DFT results

Au2CoLa4 [C2/m, No. 12] by r²SCAN -> density of states at the Fermi level 0.89 per eV per atom
As2MnTe4 [C2/m, No. 12] by r²SCAN+rVV10 -> b-axis electron effective mass 0.18 m0, electron effective mass m_e* at 10° from a 0.33 m0, electron effective mass m_e* at 10° from the (001) normal 1.0 m0
AuCa4In [P21/m, No. 11] by r²SCAN -> Bader volume averaged over Ca sites 17.8 Å3, Bader volume averaged over Au sites 51.4 Å3, Bader volume averaged over In sites 62.7 Å3
NiRhSr2Zn6 [Fm-3m, No. 225] by r²SCAN -> NN Ni–Zn separation 2.29 Å, NN Rh–Zn separation 2.41 Å, NN Sr–Zn separation 3.33 Å
Bi2GeTe4 [R-3m, No. 166] by HSE06 -> calculated smallest valence-to-conduction band separation at the same k-point 1.03 eV, calculated E_g (with SOC) 0.00 eV [experimental value: band gap = 0.23 eV, band gap = 0.2 eV]
C10H22N4S2 [P21/c, No. 14] by r²SCAN+rVV10 -> mean atomic volume 9 Å³ per atom
GaMg2Pd5Si2 [P4/mbm, No. 127] by r²SCAN -> optical absorption per unit volume of a small spherical particle in water between 400 and 700 nm 24 μm²/μm³, optical absorption per unit volume of a small spherical particle in water between 700 and 1350 nm 5.2 μm²/μm³
Sc2Pt9Ge [P4/mmm] by r²SCAN -> V_zz(Sc) 0.12 ×10²¹ V/m², EFG asymmetry parameter η at the Sc site 0.00, magnitude of C_Q(Sc) 0.614 MHz, Sc NQR frequency ν_NQR (highest line) 0.132 MHz, V_zz(Ge) 0.29 ×10²¹ V/m², EFG asymmetry parameter η at the Ge site 0.00
ZrTaMoIr [F-43m] by r²SCAN -> reflectivity for light of wavelength 450 nm 62 %, reflectivity for light of wavelength 550 nm 55 %, reflectivity for light of wavelength 633 nm 56 %, reflectivity for light of wavelength 650 nm 56 %
InSe3 [P1, No. 1] by r²SCAN+rVV10 -> modulus of elasticity in shear 7.3 GPa, E 19.5 GPa, negative ratio of transverse to axial strain 0.34, mass density 5.17 g/cm3, hydrostatic bulk modulus 18.3 GPa, universal anisotropy index A^U 9.6
CoLiO9P3 [P212121, No. 19] by r²SCAN+U -> DOS effective mass m_d* of the conduction band 17 m0, N_C (300 K) 1.8e+21 cm⁻³, E(next same-spin CB) − E(lowest CB) 0.00 eV, E_CBM(opposite spin) − E_CBM 1.43 eV, hole effective mass m_p* 7.0 m0, valence-band density-of-states effective mass 3.5 m0
Co2Ge2U [C2/m, No. 12] by r²SCAN -> maximum ρλ over the transport axes 41.1 ×10⁻¹⁶ Ω m²
MgO4V2 [I41/a, No. 88] by r²SCAN+U -> site-averaged V spin moment (incl. induced contributions) 2 Bohr magnetons
Al6Ba2Ga3 [P-62m, No. 189] by r²SCAN -> magnitude of C_Q(Ga) 4.55 MHz, Ga NQR frequency ν_NQR (highest line) 2.39 MHz
Ga2Pd3Sc [P-3m1, No. 164] by r²SCAN -> reflectivity for light of wavelength 450 nm 38 %, reflectivity for light of wavelength 550 nm 44 %, reflectivity for light of wavelength 633 nm 49 %, reflectivity for light of wavelength 650 nm 51 %
O12Sb4V [P1, No. 1] by r²SCAN+U -> average V Bader charge 2.18 e, average Sb Bader charge 3.12 e, average O Bader charge -1.22 e